1. Al2B3P4Sb in R3m: r2SCAN+SOC energy of formation -0.19 eV per atom
2. AgLi2PS4 in I-42m: r2SCAN meta-GGA energy of formation -0.83 eV per atom
3. Mg3Hg2Se3Te2 in Cm: DFT (PBEsol) energy of formation -0.70 eV per atom
4. MnIn4 in Im-3m: HSE06 hybrid DFT energy of formation 0.07 eV per atom
5. YScNi4Ga2 in P-6m2: SevenNet-l3i5 (machine-learned potential) energy of formation -0.58 eV per atom
6. KMgVO4 in Cmcm: SCAN (remark: doubtful: it includes the strain energy of another functional's geometry) energy of formation -2.68 eV per atom
7. Ni2CuAl in Pmmm: r2SCAN meta-GGA energy of formation -0.35 eV per atom [experimental value: Ni2CuAl (alloy, Pm-3m): formation enthalpy -155.6 kJ/mol (high-temperature direct reaction calorimetry)]
8. ordered Mg0.2Zn0.8O in C2/m: MACE-MPA-0 (machine-learned potential) energy of formation -1.71 eV per atom
9. Sr2AsCl in R-3m: r2SCAN meta-GGA energy of formation -1.96 eV per atom
10. NaLiCdSnS3Se in P1: HSE06 hybrid DFT energy of formation -0.90 eV per atom
11. ordered Ga0.75Al0.25P0.75Sb0.25 in R3m: DFT-LDA energy of formation -0.31 eV per atom
12. RhNi2AgAl4 in P4/mmm: r2SCAN meta-GGA energy of formation -0.56 eV per atom
13. Zr3CdC in Pm-3m: PET-MAD-S 1.6 (machine-learned potential) energy of formation -0.53 eV per atom
14. InAuNiSn in P3m1: MACE-MPA-0 (machine-learned potential) energy of formation -0.21 eV per atom
15. HfAgGa2 in P4/mmm: PET-OMAD-S (machine-learned potential) energy of formation -0.34 eV per atom
16. CdY4Se7 in Cm: DFT-LDA energy of formation -1.69 eV per atom
17. SrGaAlS4 in P4/nbm: r2SCAN+D3(BJ)-ATM energy of formation -1.60 eV per atom
18. Rb3Ag3Sb2 in R-3m: PET-OMat-S (machine-learned potential) energy of formation -0.33 eV per atom
19. ordered ZnS0.6Se0.4 in R-3m: r2SCAN meta-GGA energy of formation -0.61 eV per atom
20. ordered Cd0.8Zn0.2Se in I-4m2: r2SCAN meta-GGA energy of formation -0.77 eV per atom
21. LiCuIn2Te4 in I-42m: TM energy of formation -0.38 eV per atom
22. vacancy-ordered double perovskite rubidium hexachlorotitanate: r2SCAN+D3(BJ) energy of formation -2.18 eV per atom [experimental value: formation enthalpy -1767 kJ/mol]
23. ordered Mg0.8Cd0.2S in I-4m2: DFT (PBEsol) energy of formation -1.25 eV per atom
24. FrBiBr6 in R-3: SOGGA energy of formation -0.83 eV per atom